Calculated properties

Q: What does LDA give for AlC2MgNi6 (No. 123) (+3% (001) biaxial strain)?
A: The electronic density of states near the Fermi level (within about 0.2 eV) is 0.567 states/eV per atom.

Task: estimate the PBE result for Ga2Ni3Sb2 (No. 12) (+3% uniaxial strain parallel to [100]).
Answer: electronic density of states near the Fermi level (within about 0.2 eV) 0.457 states/eV per atom, energy relative to the unstrained structure 5.040 meV per atom and uniaxial stress (tension positive) 3.193 GPa

Q: What does PBEsol give for Ga4N (Pm-3m)?
A: The electronic density of states near the Fermi level (within about 0.2 eV) is 0.482 states/eV per atom.

Q: What does PBEsol give for AuLa2Zn (No. 123) (+2.4% (001) biaxial strain)?
A: The electronic density of states near the Fermi level (within about 0.2 eV) is 0.984 states/eV per atom.

Q: What does PBEsol give for Al2Cu (No. 123)?
A: The electronic density of states near the Fermi level (within about 0.2 eV) is 0.294 states/eV per atom, the modulus of rigidity (Hill average) is 55.50 GPa, the polycrystalline Young's modulus (Hill) is 140.1 GPa, the elastic tensor component C11 is 200.6 GPa, the elastic tensor component C12 is 20.35 GPa and the elastic tensor component C13 is 70.30 GPa.
As measured, Al2Cu (I4/mcm) has a shear modulus of 41.4 GPa (4.2 K, ultrasonic pulse-echo) and a Young's modulus of 110 GPa.

Task: estimate the r2SCAN result for Al3Cu2Pt (No. 123).
Answer: electronic density of states near the Fermi level (within about 0.2 eV) 0.251 states/eV per atom

Q: What does RPBE give for Fe (Fm-3m) (remark: doubtful)?
A: The electronic density of states near the Fermi level (within about 0.2 eV) is 1.796 states/eV per atom, the average Fermi velocity is 3.439 10⁵ m/s, the modulus of rigidity (Hill average) is 165.9 GPa, the polycrystalline Young's modulus (Hill) is 411.7 GPa, the elastic tensor component C11 is 400.6 GPa and the elastic tensor component C12 is 196.5 GPa.
In the lab, Fe (Im-3m) shows a Young's modulus of 211.4 GPa (293 K, soft iron). In the lab, Fe (alpha, bcc, Im-3m) shows a shear modulus of 80.26 GPa.

Task: estimate the WC result for Pt2AgZn (Pmmm).
Answer: electronic density of states near the Fermi level (within about 0.2 eV) 0.344 states/eV per atom and average Fermi velocity 7.987 10⁵ m/s

Task: estimate the LDA result for CoIr2PtSi4 (No. 6).
Answer: electronic density of states near the Fermi level (within about 0.2 eV) 0.264 states/eV per atom

Q: What does r2SCAN give for rock-salt indium monophosphide (No. 225)?
A: The electronic density of states near the Fermi level (within about 0.2 eV) is 0.490 states/eV per atom and the average Fermi velocity is 7.133 10⁵ m/s.

Q: What does rSCAN give for In2Al2AsSb3 (Imm2)?
A: The electronic density of states near the Fermi level (within about 0.2 eV) is 0.439 states/eV per atom.

Q: What does r2SCAN give for BPt3Y (No. 166)?
A: The electronic density of states near the Fermi level (within about 0.2 eV) is 0.433 states/eV per atom.

Q: What does r2SCAN give for C2HfMoN2Zr2 (No. 8) (+2.25% biaxial (001) strain at constant perpendicular cell length)?
A: The electronic density of states near the Fermi level (within about 0.2 eV) is 0.457 states/eV per atom, the energy relative to the unstrained structure is 19.99 meV per atom and the avg. in-plane stress (+ = tension) is 10.84 GPa.

Task: estimate the r2SCAN result for hcp elemental ruthenium.
Answer: electronic density of states near the Fermi level (within about 0.2 eV) 0.786 states/eV per atom and average Fermi velocity 6.682 10⁵ m/s

Task: estimate the WC result for fcc nickel.
Answer: electronic density of states near the Fermi level (within about 0.2 eV) 1.713 states/eV per atom, average Fermi velocity 2.780 10⁵ m/s, degree of spin polarisation around EF -79.08 %, maximum site-projected spin moment 0.632 μ_B, elastic tensor component C11 279.0 GPa and elastic tensor component C12 176.4 GPa
In experiments on Ni (Fm-3m), the ordered moment is 0.6 μB (for Ni, reduced to saturation at 0 K), the C11 is 246.5 GPa (single crystal, 293 K, adiabatic) and the C12 is 147.3 GPa (cubic, single crystal, 298 K).

Task: estimate the PBE result for MnFePt6 (P4/mmm).
Answer: electronic density of states near the Fermi level (within about 0.2 eV) 0.789 states/eV per atom, degree of spin polarisation around EF 2.70 % and maximum site-projected spin moment 3.775 μ_B